Computed values

tetragonal AlC₂ScZn (P4̄m2, #115) (at a pressure of 8 GPa) was studied in PBEsol, where its volume equals 12.5 Å³/atom.
Within PBE, SiGe (Cm) is found to have a volume of 22.1 Å³/atom.
Within LDA, orthorhombic As₂K₂Ni (Cmcm, #63) (biaxially strained by -2.4% in the (100) plane) is found to have a volume of 23.7 Å³/atom. In the lab, unstrained As2K2Ni (Cmcm) shows a volume of 26.32 Å³/atom (diffraction).
Within PBEsol, monoclinic GaO₆Sc₃ (Cm, #8) is found to have a volume of 11.5 Å³/atom.